With r²SCAN+U, we obtain for Na2MnSiO4 in No. 7 (at 300 K) a frequency below which heat is carried in 100 nm grains (50%) of 67 cm-1 and a frequency below which heat is carried in 100 nm grains (90%) of 159 cm-1.
With r²SCAN+rVV10 and r²SCAN, we obtain for Bi3SbTe6 in No. 166 a mean electronic permittivity of 26.61.
With r²SCAN+rVV10, we obtain for SrGa2Se4 in Cccm (at 300 K) a median speed (heat carriers along the best direction) of 1.5 km/s and a median lifetime (heat carriers along the best direction) of 12 ps.
With r2SCAN, we obtain for Nd2Zn5Sn in No. 63 an electron phonon coupling lambda of 0.42, a three lowest branches share of lambda of 17 %, a superconducting temperature without 4f moments of 0.29 K, a superconducting temperature anisotropic without 4f moments of 0.31 K, a superconducting temperature by McMillan's formula without 4f moments of 0.34 K and a superconducting temperature by Allen and Dynes formula without 4f moments of 0.34 K.
With r²SCAN+rVV10, we obtain for CrP2Se6 in No. 146 (at 300 K) (remark: metallic, and in good metals electrons carry most of the heat; the lattice part leaves out scattering by electrons, so may be too high) a lattice thermal conductivity within one 100 nm grain (a) of 2.9 W/(m K), a lattice thermal conductivity within one 100 nm grain (b) of 2.9 W/(m K) and a lattice thermal conductivity within one 100 nm grain (c) of 0.55 W/(m K).
Calculations on CuAlSeS in No. 9 with r2SCAN yield a nearest neighbours (Al–S) of 2.27 Å, a nearest neighbours (Cu–S) of 2.29 Å and a nearest neighbours (Al–Se) of 2.39 Å.
Calculations on holes in ZnTa2O6 in Pbcn with r²SCAN with spin–orbit coupling yield a Seebeck coefficient at 600 K (doping 1e+18 per cm³) of 755 μV/K, a Seebeck coefficient at 600 K (doping 1e+19 per cm³) of 557 μV/K, a Seebeck coefficient at 600 K (doping 1e+20 per cm³) of 360 μV/K and a Seebeck coefficient at 600 K (doping 1e+21 per cm³) of 173 μV/K.
Calculations on ScFeC2 in No. 129 with r2SCAN yield a rms displacement at 298 K (Sc, c) of 0.063 Å, a rms displacement at 298 K (Sc, perpendicular to c) of 0.064 Å, a rms displacement at 298 K (Fe, c) of 0.058 Å, a rms displacement at 298 K (Fe, perpendicular to c) of 0.070 Å, a rms displacement at 298 K (C, c) of 0.064 Å and a rms displacement at 298 K (C, perpendicular to c) of 0.076 Å.
With r²SCAN+U, we obtain for MoPO4 in No. 63 (at 300 K) a frequency below which heat is carried (50%) of 73 cm-1 and a frequency below which heat is carried (90%) of 174 cm-1.
With r2SCAN, we obtain for Al 2p core electrons in D022 NbAl3 (reference: aluminium, in space group 225) a binding energy from the Fermi level of 72.39 eV, a binding energy shift of -0.31 eV, an initial state part of the shift of -0.69 eV and a screening part of the shift of 0.38 eV.
With r2SCAN, we obtain for ZnInGaSe2S2 in No. 1 (remark: signs depend on the cell's orientation) a piezoelectric strain coefficient (d31) of -1.8 pC/N, a piezoelectric strain coefficient (d32) of 1.8 pC/N, a piezoelectric strain coefficient (d33) of 0.0 pC/N, a piezoelectric strain coefficient (d34) of 0.5 pC/N, a piezoelectric strain coefficient (d35) of -1.1 pC/N and a piezoelectric strain coefficient (d36) of 6.8 pC/N.
Calculations on AgP15 in No. 2 with HSE06 with spin–orbit coupling yield a undoped Seebeck coefficient with scattering by density of states (900 K) of -67 μV/K.
Calculations on free carriers (electrons) in SrCuP in No. 194 with HSE06 with spin–orbit coupling yield a Seebeck coefficient at 900 K (doping 1e+18 per cm³) of 88 μV/K, a Seebeck coefficient at 900 K (doping 1e+19 per cm³) of -32 μV/K, a Seebeck coefficient at 900 K (doping 1e+20 per cm³) of -275 μV/K and a Seebeck coefficient at 900 K (doping 1e+21 per cm³) of -128 μV/K.
Calculations on ZnSeO3 in No. 62 with r2SCAN yield a rms displacement along one axis at 0 K (Zn) of 0.046 Å, a rms displacement along one axis at 0 K (Se) of 0.036 Å and a rms displacement along one axis at 0 K (O) of 0.057 Å.
With r2SCAN, we obtain for Ti2Rh6B in No. 225 a mean phonon frequency (Ti) of 188 cm-1, a mean phonon frequency (Rh) of 176 cm-1 and a mean phonon frequency (B) of 635 cm-1.
Calculations on KScS2 in No. 166 (at 600 K) with r2SCAN yield a lattice thermal conductivity within one 100 nm grain (a) of 2.9 W/(m K), a lattice thermal conductivity within one 100 nm grain (b) of 2.9 W/(m K) and a lattice thermal conductivity within one 100 nm grain (c) of 1.6 W/(m K).
Calculations on SrTiO3 in No. 148 with r2SCAN (remark: has imaginary modes; without LO-TO splitting) yield a highest zone-center phonon frequency of 701 cm⁻¹. In experiments on SrTiO3 (cubic perovskite, Pm-3m), the highest zone-centre phonon is 546 cm⁻¹ (earlier experimental reports).
Calculations on MgZnSeS in No. 160 with HSE06 yield an electronic permittivity of 4.79, a refractive index of 2.19, a birefringence of 0.057, a reflectance below the gap of 0.139 and an electronic polarisability of 12.1 Å³ per formula unit.
With r2SCAN, we obtain for Na3PS4 in I-43m (remark: signs depend on the cell's orientation) a piezoelectric stress coefficient (e14) of -1.00 C/m².
Calculations on free carriers (electrons) in Sr4GaTaO8 in No. 65 with r²SCAN with spin–orbit coupling yield a Seebeck coefficient at 900 K (doping 1e+18 per cm³) of -730 μV/K, a Seebeck coefficient at 900 K (doping 1e+19 per cm³) of -532 μV/K, a Seebeck coefficient at 900 K (doping 1e+20 per cm³) of -337 μV/K and a Seebeck coefficient at 900 K (doping 1e+21 per cm³) of -161 μV/K.
With HSE06 with spin–orbit coupling, we obtain for free carriers (electrons) in SbSe2 in No. 12 a highest power factor over relaxation time (300 K) of 9.8 ×10¹⁰ W/(m K² s), a highest power factor over relaxation time (600 K) of 27 ×10¹⁰ W/(m K² s) and a highest power factor over relaxation time (900 K) of 45 ×10¹⁰ W/(m K² s).
With r2SCAN, we obtain for Bi4Si3O12 in I-43d a highest mode slope of 4.3 cm-1/GPa, a highest mode Gruneisen parameter of 0.28, a least Gruneisen parameter of modes from 50 cm-1 of -0.5 and a bulk modulus of 65 GPa.
Calculations on Ca2Nb2O7 in P21 with r2SCAN yield a rms displacement at 298 K (O, a) of 0.083 Å, a rms displacement at 298 K (O, b) of 0.084 Å and a rms displacement at 298 K (O, c) of 0.089 Å.
Calculations on 2H-CuGaO2 in P63/mmc with r2SCAN yield a Frohlich mass (hole) of 5.2 m_e and a Frohlich mass (electron) of 0.49 m_e.
With r2SCAN, we obtain for GaTaO4 in No. 12 (at 300 K) a lattice thermal conductivity (a) of 7.2 W/(m K), a lattice thermal conductivity (b) of 12 W/(m K) and a lattice thermal conductivity (c) of 8.1 W/(m K).
Calculations on Sr2CaBi2 in No. 164 with HSE06 with spin–orbit coupling yield a undoped Seebeck coefficient with scattering by density of states (300 K) of -522 μV/K, a undoped Seebeck coefficient with scattering by density of states (600 K) of -286 μV/K and a undoped Seebeck coefficient with scattering by density of states (900 K) of -199 μV/K.
Calculations on BaCaZnSb2 in Cmc21 with HSE06 with spin–orbit coupling yield a undoped carriers of each sign (300 K) of 5.8e+15 per cm³, a undoped carriers of each sign (600 K) of 5.6e+17 per cm³ and a undoped carriers of each sign (900 K) of 3.6e+18 per cm³.
With r2SCAN, we obtain for La(CN2)Cl in No. 11 a mean phonon frequency (La) of 118 cm-1, a mean phonon frequency (C) of 862 cm-1, a mean phonon frequency (N) of 569 cm-1 and a mean phonon frequency (Cl) of 170 cm-1.
Calculations on ScGaO3 in No. 148 (at 600 K) with r2SCAN yield a frequency below which heat is carried in 100 nm grains (50%) of 108 cm-1 and a frequency below which heat is carried in 100 nm grains (90%) of 294 cm-1.
Calculations on Ba3GeO5 in P4/ncc with r2SCAN yield an electron Frohlich coupling of 2.60, an electron polaron binding of 124 meV, an electron polaron mass of 0.74 m_e, a hole Frohlich coupling of 6.54 and a mean longitudinal polar phonon of 46 meV.
Calculations on AgInS2 in No. 166 with r²SCAN with spin–orbit coupling (remark: The undoped crystal's own electrons and holes change the coefficient by 10 μV/K or more up to 10¹⁹ per cm³ at 600 K and up to 10²⁰ at 900 K, and the second set's often at heavier doping and lower temperature too. Those values, of which some even have their sign reversed, hang on the gap, and on giving electrons and holes the same relaxation time. r2SCAN usually makes a gap too narrow. HSE06 gives these bands a gap of 0.90 eV) yield a undoped conductivity over relaxation time (a, 300 K) of 0.0054 ×10¹⁸ per Ω m s, a undoped conductivity over relaxation time (a, 600 K) of 0.59 ×10¹⁸ per Ω m s, a undoped conductivity over relaxation time (a, 900 K) of 3.4 ×10¹⁸ per Ω m s, a undoped conductivity over relaxation time (c, 300 K) of 0.0059 ×10¹⁸ per Ω m s, a undoped conductivity over relaxation time (c, 600 K) of 0.64 ×10¹⁸ per Ω m s and a undoped conductivity over relaxation time (c, 900 K) of 3.6 ×10¹⁸ per Ω m s.
With r2SCAN, we obtain for ErBi2O4I in P4/mmm a static dielectric constant of 24.3.